{"formula": "MnFePt6", "sg": "P4/mmm", "case": "+1% uniaxial strain along [110]", "xc": "PET-OMat-S (machine-learned potential)", "atomic volume [Å³/atom]": 15.1}
{"formula": "FeRuCo3Ni3", "sg": "P-4m2", "case": "-1% uniaxial strain along [100]", "xc": "PBE", "atomic volume [Å³/atom]": 11.4}
{"formula": "LuGa3", "sg": "Pm-3m", "xc": "rev-vdW-DF2", "atomic volume [Å³/atom]": 18.3, "experimental value": "volume = 18.11 Å³/atom (diffraction)"}
{"formula": "BiSb3Se4Te2", "sg": "Pm", "case": "+2.4% (001) biaxial strain", "xc": "MACE-MPA-0+D3(BJ) (machine-learned potential)", "atomic volume [Å³/atom]": 29.0}
{"formula": "anatase TiO2", "sg": "I41/amd", "case": "-2% (001) biaxial strain", "xc": "Buckingham (force field)", "atomic volume [Å³/atom]": 11.1, "experimental value": "unstrained TiO2 (I41/amd): volume = 11.35 Å³/atom (298 K, diffraction)"}
{"formula": "MnZnO2", "sg": "P-6m2", "xc": "vdW-DF-cx", "remark": "not the ground state", "atomic volume [Å³/atom]": 12.0}
{"formula": "WMo3N2", "sg": "Imm2", "case": "-1.5% biaxial strain in the (001) plane", "xc": "PET-OMat-S (machine-learned potential)", "atomic volume [Å³/atom]": 12.1}
{"formula": "Ni2NBr", "sg": "P3m1", "case": "at p = 10 GPa", "xc": "PBEsol", "atomic volume [Å³/atom]": 12.8}
{"formula": "BaPbS2", "sg": "R-3m", "xc": "PBEsol", "atomic volume [Å³/atom]": 28.7}
{"formula": "BaSr3Co4F16", "sg": "Cm", "xc": "PBE+U", "atomic volume [Å³/atom]": 14.7}
{"formula": "Sn2CSi5", "sg": "Cmm2", "case": "-3% uniaxial strain along [100]", "xc": "LDA", "atomic volume [Å³/atom]": 19.7}
{"formula": "PtPdNiSi", "sg": "Pmc21", "xc": "RPBE", "atomic volume [Å³/atom]": 14.4}
{"formula": "Mg4TeSeS2", "sg": "Cm", "xc": "r²SCAN", "atomic volume [Å³/atom]": 25.9}
{"formula": "AlSb", "sg": "R-3m", "case": "at p = 2 GPa", "xc": "PBEsol+D3(BJ)", "atomic volume [Å³/atom]": 20.7, "experimental value": "AlSb (F-43m) at ambient pressure: volume = 28.86 Å³/atom (diffraction)"}
{"formula": "epsilon-TiH2", "sg": "I4/mmm", "case": "-0.8% biaxial strain in the (001) plane", "xc": "vdW-DF2", "atomic volume [Å³/atom]": 7.6, "experimental value": "unstrained TiH2 (I4/mmm): volume = 7.25 Å³/atom (diffraction)"}
{"formula": "LiNaO", "sg": "P4/nmm", "case": "-2.4% (001) biaxial strain", "xc": "MACE-MPA-0+D3(BJ) (machine-learned potential)", "atomic volume [Å³/atom]": 9.5}
{"formula": "PdAu", "sg": "I4/mmm", "xc": "PBE", "atomic volume [Å³/atom]": 16.6}
{"formula": "Ti2SiGeO8", "sg": "Imm2", "case": "-2% biaxial strain in the (001) plane", "xc": "rigid-ion Morse (force field)", "atomic volume [Å³/atom]": 9.4}
{"formula": "ordered CuGa0.5Al0.5O2", "sg": "P-3m1", "case": "-1% (0001) biaxial strain", "xc": "SevenNet-l3i5 (machine-learned potential)", "atomic volume [Å³/atom]": 10.6}
{"formula": "BaTiO2S", "sg": "Pm", "case": "under uniaxial strain of -0.8% in the [010] direction", "xc": "LDA", "atomic volume [Å³/atom]": 17.1}
{"formula": "Li4CuCoO4", "sg": "P2/m", "xc": "PBE", "atomic volume [Å³/atom]": 9.6}
{"formula": "cubic perovskite BaGeO3", "case": "at p = 2 GPa", "xc": "LDA", "atomic volume [Å³/atom]": 11.5}
{"formula": "B6N5Sb", "sg": "Amm2", "xc": "PBE+D3(BJ)", "atomic volume [Å³/atom]": 10.4}
{"formula": "argutite (GeO2)", "xc": "SevenNet-0 (machine-learned potential)", "atomic volume [Å³/atom]": 9.7, "experimental value": "volume = 9.21 Å³/atom (diffraction)"}
{"formula": "MgZn2O3", "sg": "P63mc", "case": "+3% (10-10) biaxial strain", "xc": "CHGNet 0.3.0 (machine-learned potential)", "atomic volume [Å³/atom]": 12.7}
{"formula": "FePdNiPt", "sg": "P4/mmm", "case": "+1.2% (001) biaxial strain", "xc": "PBEsol", "atomic volume [Å³/atom]": 13.2}
{"formula": "Ru7Co", "sg": "P4/mmm", "case": "under uniaxial strain of -0.8% in the [001] direction", "xc": "SevenNet-l3i5 (machine-learned potential)", "atomic volume [Å³/atom]": 13.6}
{"formula": "GeSc2Te4", "sg": "I-4m2", "xc": "PBEsol", "atomic volume [Å³/atom]": 28.0}
{"formula": "Be3Ga", "sg": "P-6m2", "xc": "PBEsol", "atomic volume [Å³/atom]": 11.0}
{"formula": "ZnNSe3", "sg": "C2/m", "xc": "PBE+D3(BJ)", "atomic volume [Å³/atom]": 19.5}
{"formula": "Sr2RhO2S2", "sg": "Imm2", "xc": "MACE-MPA-0 (machine-learned potential)", "remark": "doubtful: it relaxed to a cell whose proportions differ from the given one's by over 8%", "atomic volume [Å³/atom]": 19.5}
{"formula": "ordered Ge1.5Si1.5N4", "sg": "Pm", "xc": "PBE", "atomic volume [Å³/atom]": 11.8}